{"formula": "eta-Ni3Mo3C", "xc": "r2SCAN", "remark": "the magnetic order is undecided", "maximum magnetic moment on an individual atom [μB]": 0.20, "Js [T]": 0.10, "abs(P(EF)) [%]": 14, "energy advantage of parallel spin alignment over the best alternative arrangement [meV per magnetic atom]": 1}
{"formula": "HgCu2O4", "sg": "I41/a, no. 88", "xc": "DD-r²SCANH with spin-orbit coupling", "theoretical energy gap [eV]": 1.15}
{"formula": "OsSiS", "sg": "Pmn21", "xc": "r²SCAN+rVV10", "magnetic moment per atom [μ_B/atom]": 0.00}
{"formula": "VCr2BO6", "sg": "P21/c, no. 14", "case": "(210) face", "xc": "r2SCAN", "surface formation energy [J/m^2]": 1.78}
{"formula": "ZrSiSe", "sg": "I4/mmm, no. 139", "xc": "r2SCAN", "mean atomic volume [A^3/atom]": 20.1, "lab value": "ZrSiSe (P4/nmm): volume = 18.30 Å³/atom (diffraction)"}
{"formula": "Pt2AgO6", "sg": "P42/mnm, no. 136", "xc": "r2SCAN", "mean atomic volume [A^3/atom]": 11.2}
{"formula": "Ni7Na4O16", "sg": "P-1, no. 2", "xc": "PBEsol", "calculated density [g/cc]": 4.26, "energy relative to competing phases [meV per atom]": 1}
{"formula": "VMgO2", "sg": "P2/m, no. 10", "xc": "r2SCAN", "maximum magnetic moment on an individual atom [μB]": 2.10, "Js [T]": 0.00, "energy advantage of parallel spin alignment over the best alternative arrangement [meV per magnetic atom]": -370}